Within HSE06, NiPtY (10-10) (P-62m) (5.9 Å thin film) is found to have a calculated energy band gap of 0.00 eV. Within PET-OMat-S (machine-learned potential), CdZn3Hf2Mg2 (Fmmm) is found to have an average volume per atom of 18.8 A^3/atom. Within HSE06, Zr substituting for Ti (3-fold site) in Ti3ZnC2 (P63/mmc) (1 in 24) is found to have an energy of substitution of 0.38 eV. Within LDA, alpha-zirconium monosilicide (110) (8.3 Å thin film) (remark: doubtful: it includes the strain energy of another functional's geometry) is found to have an E_surf of 2.16 J m-2. In the lab, bulk ThPt2B2C (I4/mmm) shows a band gap of 0 eV (a metal, no gap). The (100) surface of ThPt2B2C (I4/mmm) (3.8 Å film) was studied in r2SCAN, where its calculated energy band gap equals 0.00 eV. Neutral interstitial O (O_{i}) in AgKSiF6 (P312) (27-atom simulation cell) was studied in r2SCAN, where its maximum change in position of a host atom equals 0.503 Å. Within r2SCAN, Ge replacing Sb (GeSb) in BaSb2B2O7 (R32) (substituted fraction x = 1/8) is found to have a unit-cell parameter a of 5.087 Å, a unit cell dimension c of 22.05 Å, a mean dopant–neighbour distance over the 3 closest atoms of 1.773 Å and a change in cell volume per atom of -0.479 %. Within r²SCAN+rVV10, a neutral S-site vacancy (VS) (site 2 of 6) in Sn2S3Te (P1) (24-atom simulation cell) is found to have a mean density of states in a window of roughly ±0.4 eV centred on EF of 0.148 states/eV per atom. SiSn (Pmna) was studied in HSE06, where its mean density of states in a window of roughly ±0.2 eV centred on EF equals 0.063 states/eV per atom. Within HSE06, SnSrTeO6 (11-20) (P312) (5.3 Å thin film) is found to have an avg. NN distance rNN of 1.922 Å, a film thickness (nucleus to nucleus) of 4.601 Å and a minimum nearest-neighbour distance of 1.796 Å. ZnRh2Ta (100) (I4/mmm) (10.2 Å thin film) was studied in r2SCAN, where its avg. NN distance rNN equals 2.638 Å, its film thickness (nucleus to nucleus) equals 8.512 Å and its minimum nearest-neighbour distance equals 2.602 Å. A (001) thin film of TiScSi (~7 Å thick, indexed on the ordered crystal's axes) was studied in HSE06, where its mean density of states in a window of roughly ±0.2 eV centred on EF equals 0.347 states/eV per atom. Zn replacing In (ZnIn) in GaIn2Mg6 (P-62m) (substituted fraction x = 1/6) was studied in r2SCAN (remark: doubtful), where its mean density of states in a window of roughly ±0.4 eV centred on EF equals 0.290 states/eV per atom. Within HSE06, CdAl4SbAs2PSe (Pm) is found to have a calculated energy band gap of 1.53 eV. Within PBEsol, SnCs2Cl2At2 (100) (I4/mmm) (8.3 Å thin film) is found to have an EA of 2.92 eV. Within r2SCAN, Ni2RhRu (100) (I-4m2) (7.2 Å thin film) is found to have a mean density of states in a window of roughly ±0.2 eV centred on EF of 1.684 states/eV per atom.